Crystal & Symmetry & Case & Functional & Remark & Result & measured \\
\hline
Ge4SSeTe2 & #6 & Pm ordered phase, 33% dissimilar pairs & rev-vdW-DF2 & - & cell length a 4.468 Å; length of lattice vector b 4.015 Å; c lattice constant 11.28 Å; mass density 5.398 g cm⁻³; average nearest-neighbour interatomic distance 2.590 Å & - \\
anatase-type zirconia & I4$_1$/amd & on the lattice of SnO2 & LDA & - & lowest optical-branch frequency at the BZ center (negative for an imaginary mode) 103.4 cm⁻¹ & - \\
NaCl-type zirconium monoarsenide & - & - & r2SCAN+rVV10 & - & DOS near E$_F$ (about ±0.2 eV) 0.476 states/eV per atom; avg. Fermi velocity v$_F$ 7.737 10⁵ m/s; Voigt–Reuss–Hill shear modulus 67.65 GPa; Hill Young's modulus E$_H$ 172.8 GPa; C$_{11}$ 314.8 GPa; C$_{12}$ 36.11 GPa & - \\
Sn$_2$GeSeTe$_2$ & P3m1 & -0.5% biaxial strain in the (0001) plane & LDA & doubtful: the gap is so narrow that the bands may be inverted & reciprocal of the direction-averaged inverse hole effective mass 0.182 m0 & - \\
MgZnO$_2$ & R-3m & -0.75% biaxial strain in the (0001) plane & PBE & without LO-TO splitting & ω$_{max}$(Γ) 528 cm⁻¹ & - \\
SnSSe & C2/m & +1% uniaxial strain along [010] & r²SCAN & - & computed lowest direct bandgap 1.206 eV & - \\
V$_4$Ni$_4$SnSi$_3$ & P-43m & - & r²SCAN & doubtful & DOS near E$_F$ (about ±0.4 eV) 0.773 states/eV per atom; spin polarisation in the vicinity of the Fermi level 88.12 %; maximum site-projected spin moment 1.556 Bohr magnetons & - \\
WTiGe$_2$ & Pmm2 & -0.75% uniaxial strain along [001] & WC & - & DOS near E$_F$ (about ±0.2 eV) 0.421 states/eV per atom; avg. Fermi velocity v$_F$ 5.712 10⁵ m/s & - \\
chromium diselenide & - & freestanding sheet, +1% uniaxial strain in its plane, at right angles to a shortest lattice vector & LDA (VWN) & - & DOS near E$_F$ (about ±0.2 eV) 0.869 states/eV per atom; spin polarisation in the vicinity of the Fermi level 88.62 %; maximum site-projected spin moment 2.309 Bohr magnetons & - \\
CdHgS$_2$ & P-4m2 & - & PBE & - & Voigt–Reuss–Hill shear modulus 16.57 GPa; Hill Young's modulus E$_H$ 44.93 GPa; C$_{11}$ 80.06 GPa; C$_{12}$ 30.13 GPa; C$_{13}$ 45.63 GPa & - \\
Sn$_2$GeSiO$_8$ & Pm & -3% biaxial strain in the (001) plane & PBEsol & - & d$_{max}$ from Si to its first coordination shell 1.862 Å; ε$_{zz}$ (z normal to the (001) plane) 3.419 % & - \\
MnFeCoIn & F-43m & - & PBEsol & - & formation energy 0.2 eV per atom & - \\
wurtzite aluminum antimonide & - & -0.75% biaxial strain in the (0001) plane & PBE+D3(BJ) & - & average volume per atom 29 Å3/atom & unstrained AlSb (F-43m): volume 28.86 Å³/atom (diffraction) \\
ScBiSb$_2$Se$_2$Te$_4$ & - & freestanding sheet & PBE & - & electron band mass 0.17 m0 & - \\
NaLiSc$_2$Te$_4$ & P4/mmm & - & PBE & - & lowest optical-branch frequency at the BZ center (negative for an imaginary mode) 20.77 cm⁻¹ & - \\
In$_2$AlP$_2$Sb & Imm2 & - & PET-OMat-S (machine-learned potential) & - & lowest optical-branch frequency at the BZ center (negative for an imaginary mode) 53.19 cm⁻¹ & - \\
calcite-type vanadium borate & - & - & AM05 & - & DOS near E$_F$ (about ±0.2 eV) 0.417 states/eV per atom; spin polarisation in the vicinity of the Fermi level 100 %; maximum site-projected spin moment 1.897 Bohr magnetons & - \\
NaLaZr$_2$O$_6$ & I-42m & - & BLYP & - & computed band-gap energy 3.4 eV & - \\
MgFeCr$_4$O$_8$ & Imm2 & -1.5% uniaxial strain along [100] & PBE & - & average volume per atom 11 Å3/atom & - \\
Al$_2$Pt & I4/mcm & - & r²SCAN & - & DOS near E$_F$ (about ±0.4 eV) 0.366 states/eV per atom & - \\
AgAl$_5$ & P2/m & - & MACE-MPA-0 (machine-learned potential) & - & lowest optical-branch frequency at the BZ center (negative for an imaginary mode) 69.81 cm⁻¹ & - \\
HfZrSe4 & C2/m & -3% uniaxial strain along [100] & PBE+D3(BJ) & - & ΔE vs. the undeformed cell 3.185 meV per atom; uniaxial stress (+ tensile, − compressive) -1.429 GPa & - \\
Zn$_2$GaAl$_3$O$_8$ & R-3m & - & PBEsol & - & Voigt–Reuss–Hill shear modulus 97.84 GPa; Hill Young's modulus E$_H$ 252.0 GPa; C$_{11}$ 346.8 GPa; C$_{12}$ 126.8 GPa; C$_{13}$ 112.7 GPa & - \\
gupeiite (triiron silicide) & - & - & PBEsol & - & average volume per atom 11 Å3/atom & volume 11.34 Å³/atom (diffraction) \\
BaCoSO & Cmcm & +2.25% uniaxial strain along [010] & PBEsol & - & cell length a 3.851 Å; length of lattice vector b 12.78 Å; c lattice constant 5.997 Å; mass density 5.498 g cm⁻³; average nearest-neighbour interatomic distance 2.229 Å; shortest S–X distance (X in the first shell) 2.264 Å & BaCoSO (Cmcm): a = 3.988, b = 12.755, c = 6.107 Å (X-ray powder diffraction, on the paper's own axes) \\
LiRhIn$_2$ & Fm-3m & - & PBE & - & C$_{44}$ 62.90 GPa; VRH Poisson's ratio 0.318; polycrystalline longitudinal elastic wave velocity v$_l$ 4.147 km/s; polycrystalline transverse sound velocity 2.142 km/s; elastic Debye temperature θ$_D$ 275.6 K & - \\
tin carbide & P6$_3$mc & +3% uniaxial strain along [1-100] & WC & - & average volume per atom 17 Å3/atom & - \\
MoO6Sr2Ti & I4/m, No. 87 & -1.5% strain applied along the [100] axis & CHGNet 0.3.0 (machine-learned potential) & - & average volume per atom 13 Å3/atom & - \\
K$_2$ClBr & P4mm & - & AM05 & - & computed lowest direct bandgap 4.260 eV & - \\
rhombohedral bismuth selenide & R-3m & at 1.5 GPa & PBE+D3(BJ) & doubtful: the gap is so narrow that the bands may be crossed or inverted & computed band-gap energy 0.0 eV & Bi2Se3 (tetradymite, R-3m) at ambient pressure: band gap 0.27 eV (298 K) \\
HfNbO4 & P21/c, #14 & - & PBE & - & mean distance d$_{avg}$ of the 6 nearest atoms from the Nb site 2.057 Å & - \\
Cu$_2$InAlO$_4$ & C2/m & -1% uniaxial strain along [100] & SevenNet-0+D3(BJ) (machine-learned potential) & - & ΔE vs. the undeformed cell 0.992 meV per atom; uniaxial stress (+ tensile, − compressive) -2.635 GPa & - \\